Simulation summary

r2SCAN+rVV10 gives Ta3Ni4 (I4/mmm) (remark: doubtful: it includes the strain energy of another functional's geometry) a formation energy of -0.27 eV per atom.
rVV10 predicts that Ti$_3$CN$_2$ (Cmcm) (remark: doubtful: it includes the strain energy of another functional's geometry) has a formation energy of -1.51 eV per atom.
HSE06 predicts that fluorite-type PtSn$_2$ (remark: doubtful: it includes the strain energy of another functional's geometry) has a formation energy of -0.52 eV per atom.
PBEsol predicts that LaPd$_4$Ga (Cmmm) has a formation energy of -0.80 eV per atom.
GAM predicts that vanadium(III) fluoride (Pnma) (remark: doubtful: it includes the strain energy of another functional's geometry) has a formation energy of -2.87 eV per atom. Experiment gives VF3 (R-3c) a formation enthalpy of -1263 kJ/mol (quoted experimental enthalpy).
r²SCAN predicts that TiCo$_2$NiSi$_2$ (Pmn2$_1$) has a formation energy of -0.53 eV per atom.
r2SCAN+D3(BJ) predicts that a 2D form of CuAsSe$_2$ (Pnma) (1 monolayer) has a formation energy of -0.02 eV per atom.
r2SCAN+D3(BJ) gives HfSn$_4$SSe$_9$ (Cm) a formation energy of -0.65 eV per atom.
r²SCAN predicts that Sc$_5$Bi$_4$Te (I4/m) has a formation energy of -0.96 eV per atom.
HSE06 gives Mn$_3$IrSi (P2$_1$3) (remark: doubtful: it includes the strain energy of another functional's geometry) a formation energy of -0.12 eV per atom.
r2SCAN-L predicts that YScPt2 (Fm-3m) (remark: doubtful: it includes the strain energy of another functional's geometry) has a formation energy of -1.20 eV per atom.
HSE06 gives RuNi8 (I4/mmm) a formation energy of -0.07 eV per atom.
LDA predicts that VW3B8 (P6/mmm) (remark: doubtful: it includes the strain energy of another functional's geometry) has a formation energy of -0.30 eV per atom.
BEEF-vdW predicts that HfNbCoSi2 (C2/m) has a formation energy of -0.75 eV per atom.
r2SCAN+D3(BJ) gives a 2D form of ZnAs$_2$F$_{12}$ (P-1) (1 monolayer) a formation energy of -2.32 eV per atom.
HSE06 gives Mg$_{13}$Mn (C2/m) (remark: not the ground state; doubtful: it includes the strain energy of another functional's geometry) a formation energy of 0.03 eV per atom.